Computed values

We ran MACE-MPA-0 (machine-learned potential) on Cd4 Mg1 S4 Te1 (R3m) and found that its volume is 27.6 Å³/atom.

When the Ta-W compound Ta7W (R-3m) is calculated with MS-B86bl, the volume is 17.5 Å³/atom.

We ran PBEsol on BiNbO4 (Cmc21) (-0.75% biaxial strain in the (001) plane) and found that its volume is 13.6 Å³/atom. In the lab, unstrained BiNbO4 (P-1) shows a volume of 13.55 Å³/atom (diffraction).

When manganese ditelluride (Cmce) is calculated with LDA, the volume is 23.1 Å³/atom. Experimentally, MnTe2 (Pa-3) has a volume of 27.89 Å³/atom (diffraction).

We ran MACE-MPA-0 (machine-learned potential) on Y2ZnPtO6 (C2/m) and found that its volume is 12.4 Å³/atom.

We ran vdW-DF-cx on tripotassium hexafluoroaluminate (I4/mmm) and found that its volume is 16.8 Å³/atom.

When YLu2TaO7 (Cmcm) is calculated with r2SCAN, the volume is 12.8 Å³/atom.

When palladium silicide (Pd5Si2) (C2/c) (pressure: 4 GPa) is calculated with PBEsol, the volume is 14.0 Å³/atom.